Computed values

DFT-PBE run on LaPb3 in Pm-3m, at 8 GPa finished: mean atomic volume = 27.1 A^3/atom; vs lab value: LaPb3 (Pm-3m) at ambient pressure: volume 30.16 Å³/atom (diffraction)
DFT-PBEsol run on InSc₂Na₃S₆ in C2/m, monoclinic finished: mean atomic volume = 20.1 A^3/atom
DFT (LDA) run on wurtzite CdTe in P6₃mc, hexagonal, under 6 GPa pressure finished: mean atomic volume = 29.4 A^3/atom; vs lab value: CdTe (F-43m) at ambient pressure: volume 34.01 Å³/atom (diffraction)
PET-MAD-S 1.6 (machine-learned potential) run on HfTiN2 in P4/nmm finished: mean atomic volume = 10.7 A^3/atom
AM05 run on MgGeAs₂ in P3m1, trigonal finished: mean atomic volume = 26.0 A^3/atom
DFT (r2SCAN) run on rock-salt ScAs finished: mean atomic volume = 20.5 A^3/atom; vs lab value: volume 20.39 Å³/atom (diffraction)
WC run on beta-Sn, +1.6% (001) biaxial strain finished: mean atomic volume = 28.0 A^3/atom; vs lab value: unstrained Sn (I41/amd): volume 27.05 Å³/atom (diffraction)
DFT-PBE run on defect chalcopyrite Ga₂CdTe₄ finished: mean atomic volume = 33.7 A^3/atom; vs lab value: volume 31.32 Å³/atom (diffraction)
DFT (LDA) run on rock-salt ZrC finished: mean atomic volume = 12.6 A^3/atom; vs lab value: volume 12.98 Å³/atom (298 K, diffraction)
revPBE run on HfSiC2 in P3m1, -0.8% biaxial strain in the (0001) plane finished: mean atomic volume = 13.5 A^3/atom
DFT-PBEsol run on Ag₂S in Pn-3m, cubic finished: mean atomic volume = 25.2 A^3/atom; vs lab value: Ag2S (P21/c): volume 17.97 Å³/atom (diffraction)
DFT-PBEsol run on CaCu5-type Cu₅La in P6/mmm, hexagonal finished: mean atomic volume = 15.2 A^3/atom